DFT results

Hg1 Mn1 Ni1 O4 in Imma | PBE | volume per atom 12 Å³ per atom
Nb2 O6 Ti1 in P42/mnm | r2SCAN | volume per atom 11 Å³ per atom
Cd2P3I in C2/c | HSE06 | calculated direct band gap 2.32 eV [lab value: Cd2P3I (Cc): band gap 1.83 eV]
Ce1 Ir4 Lu1 Si4 in P4/mmm | PBE | largest atom-resolved magnetic moment 0.48 μB | saturation magnetic polarisation Js 0.00 T | Fermi-level spin polarization magnitude 0.0 % | energy change from FM to the most stable non-FM ordering -1 meV per magnetic atom